DFT results

compound & space group & case & expt. & method & remark & result \\
\hline
ScMnPb & #189 & - & - & PET-OMat-S (machine-learned potential) & - & average volume per atom 21.2 Å³/atom \\
Sc$_{2}$AsTe & #166 & bromine-for-tellurium substitution (Br$_\text{Te}$), substitution level 1/7 & - & HSE & doubtful: it includes the strain energy of another functional's geometry & ΔE$_{sub}$ 0.47 eV \\
LaPtGe$_{2}$ & #63 & - & - & r²SCAN & - & N(E) within ~0.4 eV of E$_{F}$ 0.354 states/eV per atom; shear modulus (VRH average) 47.29 GPa; modulus of elasticity (Hill average) 123.5 GPa; ν (Hill average) 0.306; isotropic aggregate V$_{P}$ 4.242 km s⁻¹; transverse acoustic velocity v$_{T}$ in polycrystalline form 2.244 km s⁻¹ \\
Sc$_{7}$CoBr$_{12}$ & #148 & hafnium-for-scandium substitution (Hf$_\text{Sc}$) (next to 5 Br and 1 Co), with 14.3% hafnium & - & vdW-DF2 & - & M$_{tot}$ per cell 1.001 Bohr magnetons; largest local spin magnetic moment μ$_{spin}$ 0.508 Bohr magnetons \\
YbHg & #221 & neutral mercury interstitial (Hg$_\text{i}$), supercell of 32 atoms, under ytterbium-rich conditions & - & optPBE-vdW & doubtful: it includes the strain energy of another functional's geometry & E$_{f}$ 3.55 eV \\
Y$_{6}$CSe$_{3}$S$_{2}$(010) surface & #12 & t$_{film}$ = 11.6 Å & - & PET-OMat-S (machine-learned potential) & - & surface energy σ 0.72 J/m² \\
ZrAl$_{8}$B$_{18}$ & #12 & closely spaced impurity pair & - & MS-B86bl & - & N(E) within ~0.4 eV of E$_{F}$ 0.132 states/eV per atom \\
NaLi$_{2}$LaP$_{2}$(11$\bar{2}$0) surface & #164 & t$_{film}$ = 6.4 Å & - & HSE & - & surface energy σ 0.98 J/m² \\
Ba$_{5}$Mg & #123 & - & - & GGA-PBEsol & - & heat of formation 0.00 eV per atom \\
Cu2InAlS2Se2 & C2 & (100) surface, 11.0 Å film & - & r²SCAN & - & ionization potential (IP) 5.01 eV \\
Li$_{2}$ReI$_{6}$ & #162 & - & - & r²SCAN+rVV10 & not the ground state; doubtful & CBM effective mass 1.09 m_0 \\
rhombohedral lanthanum gallate & #167 & europium-for-lanthanum substitution (Eu$_\text{La}$), with 12.5% europium & - & GGA-PBEsol & - & M$_{tot}$ per cell 6 Bohr magnetons; largest local spin magnetic moment μ$_{spin}$ 6.116 Bohr magnetons \\
Sc$_{3}$InGaN$_{5}$ & #44 & - & - & GGA-PBEsol & - & CBM effective mass 0.30 m_0 \\
Ta4Pt & P-1 & - & - & GGA-PBEsol & - & bulk elastic modulus 230 GPa \\
TaWMo$_{2}$Se$_{8}$ & #44 & vanadium-for-molybdenum substitution, substitution level 1/4 & - & HSE06+D3(BJ) & doubtful: the cells may differ in a second way, such as a distortion that only some of them made, so their differences needn't come from the stated change & N(E) within ~0.4 eV of E$_{F}$ 0.275 states/eV per atom \\
LuBiO$_{3}$ & #62 & - & - & GGA-PBEsol & - & bulk elastic modulus 138 GPa \\
Mo2SeTe3 & P2/m & P substituting for Se, 1 in 4 & - & r²SCAN+rVV10 & doubtful & ΔE$_{sub}$ 1.12 eV \\
Al$_{3}$PAs$_{2}$ & #36 & - & - & r²SCAN & - & directionally averaged hole effective mass (harmonic mean) 0.385 m_0 \\
H$_{3}$SBr & #160 & - & - & PBEsol+D3 & doubtful: it relaxed to a cell whose proportions differ from the given one's by over 8% & shear modulus (VRH average) 11.55 GPa; modulus of elasticity (Hill average) 30.26 GPa; stiffness matrix element C11 62.17 GPa; stiffness matrix element C12 20.56 GPa; stiffness matrix element C13 19.75 GPa; stiffness matrix element C33 23.94 GPa \\
NbV$_{2}$Ga$_{2}$(001) surface & #12 & t$_{film}$ = 14.5 Å & - & PBEsol+DMFT & - & largest local d moment surviving at long times in the paramagnet 1.315 Bohr magnetons; maximum instantaneous local moment of a d shell 2.332 Bohr magnetons; quasiparticle mass enhancement 1/Z 1.736 \\
YPt$_{2}$Pd$_{3}$ & #166 & - & - & GGA-PBEsol & - & lowest optical phonon frequency at Γ (imaginary shown as negative) 66.89 cm^-1 \\
Ti$_{2}$As & #157 & neutral arsenic monovacancy (V$_\text{As}$) (site 2 of 2), supercell of 54 atoms, under arsenic-rich conditions & - & PET-OMAD-S (machine-learned potential) & - & E$_{f}$ 3.74 eV \\
RbCdCO$_{3}$F & #188 & - & band gap = 5.05 eV (powder, 295 K, UV-vis diffuse reflectance) & r²SCAN+D4 & - & computed largest gap near E$_{F}$ 3.726 eV; computed occupied-unoccupied gap 3.726 eV \\
Zr$_{2}$RuPt$_{3}$Si$_{4}$ & #115 & tantalum-for-zirconium substitution (Ta$_\text{Zr}$), substitution level 1/8 & - & vdW-DF2 & - & N(E) within ~0.4 eV of E$_{F}$ 0.301 states/eV per atom \\
Sc$_{3}$Co$_{2}$Si$_{4}$ & #12 & - & - & GGA-PBEsol & - & lowest optical phonon frequency at Γ (imaginary shown as negative) 130.3 cm^-1 \\
Sb$_{3}$AsTe$_{3}$ & #12 & neutral antimony monovacancy (V$_\text{Sb}$) (site 2 of 3), 42-atom simulation cell & - & r²SCAN+D3(BJ) & - & N(E) within ~0.4 eV of E$_{F}$ 0.296 states/eV per atom \\
Sc5Ru4Au & P4/mmm & (101) surface, 9.4 Å film & - & LDA & doubtful: it includes the strain energy of another functional's geometry & surface energy σ 2.48 J/m² \\
BaIrGa$_{2}$(10$\bar{1}$0) surface & #194 & t$_{film}$ = 3.7 Å & - & HSE & doubtful & work function φ 3.03 eV \\
MoFe$_{4}$ & #2 & - & - & CHGNet 0.3.0 (machine-learned potential) & - & stiffness matrix element C44 75.51 GPa; ν (Hill average) 0.394; isotropic aggregate V$_{P}$ 4.894 km s⁻¹; transverse acoustic velocity v$_{T}$ in polycrystalline form 2.050 km s⁻¹; Debye temperature (elastic) 300.4 K \\
SrAuP(11$\bar{2}$0) surface & #187 & t$_{film}$ = 10.6 Å & - & MS1 & - & work function φ 3.36 eV \\
Pt2Al3 & P-3m1 & Ta substituting for Pt, 1 in 18 & - & rSCAN & - & N(E) within ~0.4 eV of E$_{F}$ 0.267 states/eV per atom \\
In3Ga4As2Sb5 & P1 & - & - & HSE & - & computed occupied-unoccupied gap 0.158 eV \\